DFT results

According to SevenNet-l3i5 (machine-learned potential), ordered Mg0.4Zn0.6O (space group Cm) has a G_VRH of 41.29 GPa and an E_VRH of 111.5 GPa. According to MACE-MPA-0 (machine-learned potential), Sc2LuLaO6 (space group P-3m1) has a G_VRH of 61.14 GPa, an E_VRH of 160.7 GPa, an elastic tensor component C11 of 217.0 GPa, an elastic tensor component C12 of 113.6 GPa, an elastic tensor component C13 of 108.2 GPa and an elastic tensor component C33 of 202.6 GPa. According to MACE-MPA-0+D3(BJ) (machine-learned potential), TiMgO3 (space group C2/m) has a G_VRH of 70.27 GPa, an E_VRH of 183.5 GPa, a Poisson's ratio (Hill) of 0.305, a longitudinal sound speed in the polycrystalline material of 8.156 km s⁻¹, a shear sound speed (polycrystalline) of 4.317 km s⁻¹ and a Debye temperature from elastic constants of 654.3 K. Experiment gives TiMgO3 (R-3) a Debye temperature of 687 K (from elastic constants, from the density and sound velocities measured by Liebermann). Experiment gives TiMgO3 (ilmenite structure, R-3) a longitudinal speed of sound of 8.38 km/s (polycrystal) and a transverse speed of sound of 4.49 km/s (polycrystal). At the SevenNet-0 (machine-learned potential) level, CSiO4 (space group F-43m) shows a G_VRH of 66.87 GPa, an E_VRH of 180.1 GPa, an elastic tensor component C11 of 247.5 GPa, an elastic tensor component C12 of 169.4 GPa, an elastic tensor component C44 of 95.92 GPa and a Poisson's ratio (Hill) of 0.346. According to PBEsol, YTlO3 (space group R32) has a G_VRH of 41.34 GPa, an E_VRH of 112.7 GPa, an elastic tensor component C11 of 220.5 GPa, an elastic tensor component C12 of 129.2 GPa and an elastic tensor component C13 of 100.1 GPa. At the PBE+D3(BJ) level, ordered HgS0.5Se0.5 (space group P3m1) (remark: doubtful) shows a G_VRH of 11.45 GPa, an E_VRH of 31.95 GPa, an elastic tensor component C11 of 66.17 GPa, an elastic tensor component C12 of 47.20 GPa, an elastic tensor component C13 of 37.51 GPa and an elastic tensor component C33 of 80.14 GPa. At the LDA level, rhombohedral Sb2Se3 (space group R-3m) shows a G_VRH of 30.49 GPa, an E_VRH of 75.58 GPa, an elastic tensor component C11 of 104.2 GPa, an elastic tensor component C12 of 28.71 GPa, an elastic tensor component C13 of 30.93 GPa and an elastic tensor component C33 of 59.48 GPa. According to PET-MAD-S 1.6 (machine-learned potential), Sc3BN4 (space group I4/mmm) has a G_VRH of 124.8 GPa, an E_VRH of 307.4 GPa, an elastic tensor component C11 of 281.6 GPa, an elastic tensor component C12 of 80.24 GPa, an elastic tensor component C13 of 131.3 GPa and an elastic tensor component C33 of 600.9 GPa. At the SevenNet-l3i5 (machine-learned potential) level, VNbMoSi6 (space group P2) shows a G_VRH of 64.44 GPa and an E_VRH of 173.3 GPa. According to MACE-MPA-0 (machine-learned potential), GaInCuO4 (space group Imma) has a G_VRH of 45.97 GPa and an E_VRH of 122.6 GPa. At the Stillinger-Weber (force field) level, HgZnSeTe (space group R3m) shows a G_VRH of 19.13 GPa, an E_VRH of 51.47 GPa, an elastic tensor component C11 of 77.24 GPa, an elastic tensor component C12 of 41.55 GPa, an elastic tensor component C13 of 42.50 GPa and an elastic tensor component C33 of 94.39 GPa. According to PW91, GaAlSb2 (space group P3m1) has a G_VRH of 28.03 GPa, an E_VRH of 70.07 GPa, an elastic tensor component C11 of 89.21 GPa, an elastic tensor component C12 of 29.74 GPa, an elastic tensor component C13 of 20.04 GPa and an elastic tensor component C33 of 102.5 GPa. At the r2SCAN level, Ti2N2O (space group I4/mmm) shows a G_VRH of 46.39 GPa, an E_VRH of 128.3 GPa, a Poisson's ratio (Hill) of 0.383, a longitudinal sound speed in the polycrystalline material of 8.623 km s⁻¹ and a shear sound speed (polycrystalline) of 3.761 km s⁻¹. According to SevenNet-l3i5 (machine-learned potential), WZrN2 (space group P-3m1) has a G_VRH of 108.4 GPa, an E_VRH of 292.7 GPa, an elastic tensor component C11 of 470.8 GPa, an elastic tensor component C12 of 283.2 GPa, an elastic tensor component C13 of 220.1 GPa and an elastic tensor component C33 of 544.9 GPa. At the SevenNet-l3i5 (machine-learned potential) level, TaYO4 (space group Pmn2_1) shows a G_VRH of 18.42 GPa, an E_VRH of 52.08 GPa, a Poisson's ratio (Hill) of 0.413, a longitudinal sound speed in the polycrystalline material of 5.504 km s⁻¹, a shear sound speed (polycrystalline) of 2.114 km s⁻¹ and a Debye temperature from elastic constants of 253.2 K. Experimentally, TaYO4 (P2/c) has a Young's modulus of 182 GPa (film, nanoindentation). According to MACE-MPA-0 (machine-learned potential), OsTiSb (space group P31m) has a G_VRH of 37.83 GPa, an E_VRH of 104.2 GPa, a Poisson's ratio (Hill) of 0.378, a longitudinal sound speed in the polycrystalline material of 4.196 km s⁻¹, a shear sound speed (polycrystalline) of 1.861 km s⁻¹ and a Debye temperature from elastic constants of 237.6 K.